Simulation summary

crystal  symmetry  case  theory  remark  result  experimental value
CdSSeZn(112̄0) surface  P3m1  8.2 Å film  HSE06@PBE  -  calculated lowest direct band-gap energy E_dir 2.657 eV  Cd0.5Zn0.5S0.5Se0.5 (wurtzite, P63mc): band gap = 2.45 eV (film, 300 K, optical transmission)
CoPt  -  (001) slab, about 9 Å thick ({311} on the underlying cubic axes), with Pd for the outermost Pt  PBEsol  -  density of states N(E) averaged over approximately E_F ± 0.2 eV 1.302 states/eV per atom; electron spin polarization in an energy window around E_F -73.74 %; maximum local spin moment 1.948 μB  -
MoSi₆TaW  Fmm2  neutral Vac_{Si} (next to 3 Mo, 5 Si, 1 Ta and 1 W), 27-atom cell, from the pure elements  PBEsol  -  formation energy E_f 3.06 eV  -
half-Heusler AuSnY(110) surface  -  7.0 Å film  HSE06  -  electron work function 3.96 eV  -
WC-type MoP(112̄0) surface  -  4.8 Å film  revPBE  -  density of states N(E) averaged over approximately E_F ± 0.2 eV 0.413 states/eV per atom  -
2H delafossite CuGaO₂(112̄0) surface  -  7.6 Å film  PBE  -  average nearest-neighbor distance 1.878 Å; z_max − z_min of the slab's atomic positions 6.151 Å; minimum nearest-neighbour distance 1.848 Å  -
ZnSiCS  -  (11-20) film, about 8 Å thick (on the ordered crystal's own axes), with Se for the outermost S  PBE  -  electron affinity χ 3.89 eV  -
AlInN₂  R3m  -  LAK  -  calculated lowest direct band-gap energy E_dir 1.584 eV  Al0.5In0.5N (alloy, wurtzite, P63mc): optical gap = 2.56 eV (film, sputtered on sapphire, degenerate n-type 10^20-10^21 cm-3, Burstein-Moss shifted)
L10 MnNi(110) surface  -  10.2 Å film  PBE  -  average nearest-neighbor distance 2.486 Å; z_max − z_min of the slab's atomic positions 8.289 Å; minimum nearest-neighbour distance 2.417 Å  -
Bi₂InS₂SbTe₄  Pm  free-standing 2D crystal, 1 layer  PBE+D3(BJ)  doubtful  average electron effective mass 0.13 m₀  -
4H-CdI₂  -  free-standing 2D crystal, 1 layer  PBEsol+D3(BJ)  -  ionization potential 6.33 eV  -
Pb₃SSe₂(001) surface  Immm  19.6 Å film  PBE  -  electron affinity χ 4.18 eV  -
C₃Pb₃Si₂  -  neutral Vac_{Pb} (next to 3 C) in a sheet, 32-atom cell  PBE  -  thickness excluding van der Waals radii 12.04 Å; average nearest-neighbor outward relaxation at the defect site -0.048 Å; largest displacement magnitude among host-lattice atoms 0.384 Å  -
AsIn₆N₅  R3  -  PET-OMAD-S (machine-learned potential)  -  elastic modulus C44 36.80 GPa; polycrystalline Poisson's ratio ν (Hill average) 0.321; Vickers hardness (empirical model) 6.708 GPa  -
C₂SiTa(112̄0) surface  P6₃mc  4.8 Å film  RPBE  doubtful: it includes the strain energy of another functional's geometry  specific surface energy 1.72 J m⁻²  -
HfO₄Si(010) surface  Cmmm  6.5 Å film  r2SCAN+D3(BJ)-ATM  -  electron affinity χ 4.94 eV  -
CSn  R3m  neutral Vac_{Sn} (site 2 of 4), 32-atom cell  PBE+D3(BJ)  -  density of states N(E) averaged over approximately E_F ± 0.4 eV 0.117 states/eV per atom  -
Au₂CNa₄Se  Amm2  Te_{Se}, 1 in 4  PW91  doubtful  density of states N(E) averaged over approximately E_F ± 0.4 eV 0.053 states/eV per atom  -
NiS₂  Pnma  -  PBE  -  density of states N(E) averaged over approximately E_F ± 0.4 eV 0.697 states/eV per atom  -
WS2  P63/mmc  -  rev-vdW-DF2  -  calculated band gap 0.97 eV  band gap = 1.35 eV (indirect, bulk)
Al₄CuO₈Zn  F4̄3m  -  SevenNet-0 (machine-learned potential)  -  VRH shear modulus G 73.23 GPa; Young's modulus E in the Hill approximation 193.8 GPa; highest phonon frequency at q = 0 for the cell used in the calculation 715.9 cm-1; enthalpy of mixing ΔH_mix from the I41/amd end members CuAl₂O₄ and ZnAl₂O₄ 4.717 meV atom⁻¹; polycrystalline Poisson's ratio ν (Hill average) 0.323; longitudinal wave velocity of the polycrystalline aggregate 7.957 km/s  -
O₅Ta₂(110) surface  Cmmm  11.1 Å film  HSE06  -  calculated band gap 3.85 eV  bulk O5Ta2 (Amm2): band gap = 4.0 eV (powder, diffuse reflectance)
Ge₂SSe  Pmn2₁  neutral Se_{S}, 32-atom cell, from the pure elements  PET-OMat-S (machine-learned potential)  doubtful: it includes the strain energy of another functional's geometry  formation energy E_f 0.09 eV  -
CoHfNiSi₂  I4̄m2  neutral Si_{Co}, 25-atom cell, from the pure elements  r²SCAN  doubtful: it includes the strain energy of another functional's geometry  formation energy E_f 1.75 eV  -
AlGaN₆Sc₄  C2/m  -  PBEsol  -  orientationally averaged electronic relative permittivity ε_r,∞ 9.446; direction-averaged n(0) 3.074  -
MgCdZn2S4  P3m1  -  PBE  -  calculated band gap 2.11 eV  -
rhombohedral MoS₂  -  free-standing 2D crystal, 3 layers  PBE+D3(BJ)  doubtful  electron affinity χ 4.32 eV  MoS2 (P63/mmc): electron affinity = 4 eV
Hf₂KLaO₆(100) surface  I4̄2m  11.4 Å film  PBEsol  -  calculated band gap 3.79 eV  -
In3P2As  P-3m1  Se substituting for P, 1 in 8  r²SCAN  -  a-axis length 3.932 Å; unit-cell edge length c 9.746 Å; mean distance between the dopant and its 6 nearest neighbours 2.857 Å; volume change per atom 1.186 %  -
L11 PtCu  R-3m  (10-10) surface, 6.3 Å film  r²SCAN  -  electron work function 5.16 eV  -
HfTiSi2  -  (010) film, about 10 Å thick (on the ordered crystal's own axes), with Ta for the outermost Hf  PBEsol  -  electron work function 4.35 eV  -
InP(110) surface  -  18.7 Å film  PBE+D4  -  ionization potential 5.29 eV  ionisation energy = 5.69 eV (zincblende, (110) face, 300 K, photoemission)